Calculated properties

Compound	Symmetry	experiment	Functional	Result
Ti₅Ge₃	P6₃/mcm, No. 193	formation enthalpy = -558.4 kJ/mol, or -0.7234 eV/atom (powder, 298 K, Knudsen effusion mass spectrometry)	optB86b-vdW	energy of formation -0.73 eV/atom
hP12-WB2	P63/mmc	volume = 8.91 Å³/atom (diffraction)	GGA-PBEsol	volume 9.1 Å³/atom